| Crystal | Symmetry | measured | Theory | Volume per atom [Å³/atom] |
|---|---|---|---|---|
| Ti3Bi2 | P4/nmm | - | DFT-r2SCAN | 23.8 |
| DyFe2B2 | Fddd | - | DFT-r2SCAN | 12.2 |
| Rb2WO4 | Pnma | Rb2WO4 (C2/m): volume = 20.38 Å³/atom (diffraction) | r²SCANh | 20.7 |
| Ba3Sc4O9 | R-3c | - | DFT-r2SCAN | 14.4 |
| PbSnTe2 | P4/mmm | - | r²SCAN+rVV10 | 33.0 |
| NbV3O8 | Cmmm | - | r²SCAN+U | 10.4 |
| ordered Mg0.4Hg0.2Zn0.4S | I-4m2 | - | DFT-r2SCAN | 22.0 |
| TlSn2Se3 | P-3m1 | - | r²SCAN+rVV10 | 27.1 |